Cs2PdI6 (Fm-3m): theory against experiment

Lattice constant a: calculated: r2SCAN meta-GGA 11.52 Å; DFT (PBEsol) 11.18 Å | lab: 11.332 Å (single crystal, single-crystal X-ray diffraction)